With r²SCAN, we obtain for hexagonal MnNbGe (P-62m, No. 189) a mean atomic volume of 15.4 Å³/atom. Experimentally, MnNbGe (P-62m) has a volume of 14.94 Å³/atom (diffraction).